Simulation summary

Q: What does HSE06 hybrid DFT give for Ti<sub>3</sub>Rh (space group Pm-3m, no. 221)?
A: The volume is 16 Å³/atom.

Task: estimate the GGA-PBEsol result for Ir<sub>3</sub>Al<sub>5</sub> (space group P2/m, no. 10).
Answer: volume 16 Å³/atom

Q: What does GGA-PBEsol give for In3Ga2P3Sb2 (space group R3m)?
A: The volume is 27 Å³/atom.

Task: estimate the HISS+SOC result for monoclinic WO3 (space group P21/c) (at 5 GPa).
Answer: volume 12 Å³/atom
Experiment gives WO3 (P21/c) at ambient pressure a volume of 13.22 Å³/atom (diffraction).